## Ca10(AsO4)6(O2) [P-3]
hybrid DFT (HSE06) results
volume per atom: 14 Å3/atom

## Ba4Sc3TcO12 [No. 65]
DFT (r2SCAN) results
volume per atom: 14 Å3/atom

## α-tin(II) telluride
r2SCAN+rVV10 results
volume per atom: 32 Å3/atom
lab value: SnTe (Fm-3m): volume = 31.11 Å³/atom (diffraction)

## In2HfO5 [No. 63]
DFT (r2SCAN) results
volume per atom: 14 Å3/atom

## NaMo2O4F5 [Ama2]
HSE06+D3 results
volume per atom: 14 Å3/atom

## Ba2SrAs2S6 [Cc]
optB86b-vdW results
volume per atom: 27 Å3/atom

## Pb31PtSe32 [P4/mmm]
HSEsol results
volume per atom: 28 Å3/atom

## Mn3CoSi4 [No. 146]
DFT (r2SCAN) results
volume per atom: 11 Å3/atom